{"compound": "CuBiS", "space_group": "No. 1", "method": "r2SCAN", "calculated band gap [eV]": 0.00}
{"compound": "YLu2Au3", "space_group": "No. 123", "method": "PET-OMAD-S (machine-learned potential)", "wavenumber of the lowest-lying optical phonon at the Brillouin zone centre (negative if imaginary) [1/cm]": 43.73}
{"compound": "laitakarite (Bi4Se3)", "system": "uniaxial ε_[0001] = +2.4%, ε_⊥ = 0", "method": "rVV10", "strain energy E_s [meV atom⁻¹]": 2.403, "uniaxial stress (tension positive) [GPa]": 0.958}
{"compound": "Hf5Pd", "space_group": "No. 65", "method": "PBEsol", "mean density of states in a window of roughly ±0.2 eV centred on E_F [states/eV per atom]": 1.173}
{"compound": "MnNi3Te2Se2", "space_group": "No. 35", "method": "r2SCAN", "volume [Å3/atom]": 20.6}
{"compound": "PtMo2Se2Te4", "space_group": "No. 187", "method": "PBEsol+DMFT", "largest long-lived d-shell local moment in the paramagnetic state [Bohr magnetons]": 0.000, "largest instantaneous d-shell magnetic moment [Bohr magnetons]": 1.789, "QP mass enhancement": 1.012}
{"compound": "beta1-K2ThF6", "method": "PBEsol", "ρ [g cm⁻³]": 4.983, "average nearest-neighbour interatomic distance [angstrom]": 2.396, "a-axis lattice constant [angstrom]": 6.555, "c [angstrom]": 3.799, "mean bond length between the Th site and its 9 nearest neighbours [angstrom]": 2.374, "experiment": "density = 4910 kg/m³ (hexagonal), a = 6.565, c = 3.815 Å (β1, hexagonal)"}
{"compound": "TiNiSi2", "space_group": "Pmn21", "method": "PBEsol", "volume [Å3/atom]": 12.7}
{"compound": "AgCdInSe3", "space_group": "No. 8", "system": "Cm-ordered, unlike-pair fraction 57%", "method": "SevenNet-l3i5+D3(BJ) (machine-learned potential)", "speed of sound (shear waves, polycrystal) [km s⁻¹]": 1.405, "elastic Debye temperature θ_D [K]": 155.5}
{"compound": "MoAg", "space_group": "No. 51", "method": "LDA", "mean density of states in a window of roughly ±0.2 eV centred on E_F [states/eV per atom]": 0.853, "average Fermi velocity [10⁵ m/s]": 3.737}
{"compound": "LaPdSn2", "space_group": "No. 63", "method": "HSE06", "calculated band gap [eV]": 0.00}
{"compound": "RbNaMnH6", "space_group": "No. 216", "method": "TASK", "calculated band gap [eV]": 4.19}
{"compound": "Mn2TiS4", "space_group": "Cm", "system": "+1.6% biaxial strain in the (001) plane", "method": "r2SCAN", "a-axis lattice constant [angstrom]": 13.38, "unit-cell edge length b [angstrom]": 3.595, "c [angstrom]": 6.242, "ρ [g cm⁻³]": 3.576, "average nearest-neighbour interatomic distance [angstrom]": 2.452, "min. S–1NN distance [angstrom]": 2.413}
{"compound": "NiGe4", "space_group": "No. 152", "system": "+2% equibiaxial strain in (0001)", "method": "r2SCAN", "out-of-plane strain normal to (0001) [%]": -1.291}
{"compound": "NbMoC2", "space_group": "No. 174", "method": "r²SCAN+D3(BJ)-ATM", "volume [Å3/atom]": 10.9}
{"compound": "RuPt", "space_group": "No. 123", "system": "shear strain of +3.38% between the [001] and [100] directions", "method": "r²SCAN-L", "mean density of states in a window of roughly ±0.2 eV centred on E_F [states/eV per atom]": 1.475, "average Fermi velocity [10⁵ m/s]": 4.422, "strain energy E_s [meV atom⁻¹]": 10.19, "shear stress [GPa]": 6.426}
{"compound": "Mo2S2SeTe", "system": "sheet", "method": "PBEsol", "calculated band gap [eV]": 1.41}
{"compound": "TaNbSi3C5", "space_group": "No. 156", "system": "-2% strain applied along the [1-100] axis", "method": "r2SCAN", "a-axis lattice constant [angstrom]": 3.142, "c [angstrom]": 13.62, "ρ [g cm⁻³]": 5.890, "average nearest-neighbour interatomic distance [angstrom]": 1.929, "min. C–1NN distance [angstrom]": 1.875, "longest C–X distance (X = first-shell neighbor) [angstrom]": 2.153}
{"compound": "NiO", "space_group": "Cmce", "system": "on the lattice of CuO", "method": "r2SCAN", "net magnetic moment μ [μ_B/atom]": 1.00}
{"compound": "Cs2Mg2Zn6As3P3", "space_group": "Fmm2", "system": "Fmm2 order with 47% unlike pairs", "method": "r2SCAN", "E − E(C2 order, 73% unlike pairs) [meV atom⁻¹]": 3.358}
{"compound": "1T'-tantalum(IV) telluride", "system": "at a pressure of 4.5 GPa", "method": "rev-vdW-DF2", "volume [Å3/atom]": 24.3, "experiment": "TaTe2 (C2/m) at ambient pressure: volume = 26.32 Å³/atom (diffraction)"}
{"compound": "Mg3Y2Co2", "space_group": "No. 12", "system": "+4.5% equibiaxial strain in (010)", "method": "vdW-DF-C09", "mean density of states in a window of roughly ±0.2 eV centred on E_F [states/eV per atom]": 0.824}
{"compound": "ordered Ag2Sn0.5Si0.5STe2", "space_group": "No. 8", "system": "+3.6% strain applied along the [010] axis", "method": "SevenNet-l3i5 (machine-learned potential)", "remark": "doubtful: it relaxed to a cell whose proportions differ from the given one's by over 8%", "volume [Å3/atom]": 29.2}
{"compound": "Ti3Pt", "space_group": "No. 63", "system": "same cell size and shape as Hf3Pt", "method": "PET-OMat-S (machine-learned potential)", "Hill-averaged shear modulus G_H [GPa]": 24.08, "Hill-averaged Young's modulus [GPa]": 62.36, "ν_VRH": 0.295, "polycrystalline longitudinal sound velocity [km s⁻¹]": 3.492, "speed of sound (shear waves, polycrystal) [km s⁻¹]": 1.883, "elastic Debye temperature θ_D [K]": 227.9}
{"compound": "Y2Ag2MgGa2", "space_group": "No. 2", "system": "P-1-type ordering", "method": "r²SCAN+D3(BJ)-ATM", "remark": "doubtful: it includes the strain energy of another functional's geometry", "relative energy vs. C2/m ordering [meV atom⁻¹]": 33.08}
{"compound": "PbFe2Cl6", "space_group": "P-31m", "method": "revTPSS", "mean density of states in a window of roughly ±0.2 eV centred on E_F [states/eV per atom]": 1.041, "spin polarisation in the vicinity of the Fermi level [%]": -100, "largest on-site spin moment [Bohr magnetons]": 3.523}
{"compound": "MgZn5S3Te3", "space_group": "No. 156", "method": "TASK", "calculated E_g^dir [eV]": 1.533}
{"compound": "V2Sn3S6Se4", "space_group": "No. 156", "system": "+2% strain applied along the [11-20] axis", "method": "r²SCAN+D3(BJ)", "calculated band gap [eV]": 0.00}
{"compound": "SbInO3", "space_group": "Pnma", "method": "mBJ", "calculated band gap [eV]": 2.88}
{"compound": "Fe2TeO6", "space_group": "P42/mnm", "method": "PBEsol", "mean density of states in a window of roughly ±0.4 eV centred on E_F [states/eV per atom]": 0.515, "spin polarisation in the vicinity of the Fermi level [%]": -52.95, "largest on-site spin moment [Bohr magnetons]": 1.138, "experiment": "ordered moment = 4.35 μB (for Fe, roughly, at 3 K, by neutron diffraction, on a polycrystal)"}
{"compound": "Zr4Ru", "space_group": "R-3m", "method": "BEEF-vdW", "reflectivity at 589 nm [%]": 58.68, "index of refraction n for 589 nm light": 3.584, "Im(ñ) at 589 nm": 3.699, "index of refraction n for 193 nm light": 0.850, "Im(ñ) at 193 nm": 2.299}
{"compound": "Zn2InBi2", "space_group": "I4/mmm", "system": "on the lattice of Zn2InSb2", "method": "LDA", "mean density of states in a window of roughly ±0.2 eV centred on E_F [states/eV per atom]": 0.367}